{"formula": "tantalum niobium selenide TaNbSe5", "sg": "P1, triclinic", "xc": "r²SCAN", "remark": "doubtful: the gap is so narrow that the bands may be inverted", "hole effective mass (harmonic mean over directions) [m_0]": 0.830}
{"formula": "ordered Hf0.75Zr0.25O2", "sg": "P-42m, tetragonal", "xc": "PW91", "remark": "doubtful", "hole effective mass (harmonic mean over directions) [m_0]": 1.743}
{"formula": "Ta3VO10", "sg": "Pm", "xc": "PBE", "hole effective mass (harmonic mean over directions) [m_0]": 3.154}
{"formula": "ordered Ge0.5Si2.5N4", "sg": "I-4, tetragonal", "case": "ε_biax = +2% in the (110) plane, all other strains zero", "xc": "GLLB-SC", "remark": "doubtful", "hole effective mass (harmonic mean over directions) [m_0]": 1.294}
{"formula": "indium gallium aluminum antimonide In2GaAl4Sb7", "sg": "Imm2, orthorhombic", "xc": "LAK", "hole effective mass (harmonic mean over directions) [m_0]": 0.148}
{"formula": "anhydrous magnesium chloride", "sg": "P42/mnm, tetragonal", "case": "ε_biax = +2% in the (001) plane, all other strains zero", "xc": "PBEsol", "hole effective mass (harmonic mean over directions) [m_0]": 1.670}
{"formula": "4H-zinc(II) sulfide", "case": "(0001)-plane biaxial strain: +1.5%", "xc": "PBE", "hole effective mass (harmonic mean over directions) [m_0]": 0.385, "E(ε) − E(0) [meV/atom]": 3.850, "mean in-plane stress σ_∥ (positive = tensile) [GPa]": 2.063, "measured": "unstrained ZnS (phase not stated): hole mass = 0.59 m_e"}
{"formula": "ordered Al0.5Ga0.5BN2", "sg": "P-42m, tetragonal", "xc": "LDA", "remark": "doubtful", "hole effective mass (harmonic mean over directions) [m_0]": 0.672}
{"formula": "GaAl2SbAs2", "sg": "I-4m2", "case": "at 2 GPa", "xc": "PBE", "hole effective mass (harmonic mean over directions) [m_0]": 0.156}
{"formula": "CsF2IPb", "sg": "P4/mmm, tetragonal", "xc": "AM05", "hole effective mass (harmonic mean over directions) [m_0]": 0.268, "isotropic shear modulus μ (Hill approximation) [GPa]": 11.80, "E_VRH [GPa]": 31.32, "stiffness matrix element C11 [GPa]": 67.85, "stiffness matrix element C12 [GPa]": 30.76}
{"formula": "wurtzite indium monophosphide", "case": "ε_[0001] = +4.5%, uniaxial", "xc": "r²SCAN", "hole effective mass (harmonic mean over directions) [m_0]": 0.164, "E(ε) − E(0) [meV/atom]": 18.89, "uniaxial stress σ (positive in tension) [GPa]": 5.181, "measured": "InP (P63mc): hole mass = 0.25 m_e (nanostructure, in the basal plane, magneto-photoluminescence up to 29 T)"}
{"formula": "LiCuO", "sg": "Cmme", "xc": "PBEsol", "hole effective mass (harmonic mean over directions) [m_0]": 0.748}